Calculated properties

rhombohedral ordered In0.8Ga0.2Bi in #160, (0001) in-plane biaxial strain of +0.75% by PBE+D3(BJ) -> volume 38.1 Å³ per atom
In3AlP3As in P1 by DFT-PBEsol -> volume 24.7 Å³ per atom
tetragonal LiH2N by MACE-MPA-0 (machine-learned potential) -> volume 8.4 Å³ per atom [lab value: volume = 8.13 Å³/atom (diffraction)]
RuNiSi4 in R-3m, at 9 GPa by MACE-MPA-0 (machine-learned potential) -> volume 13.7 Å³ per atom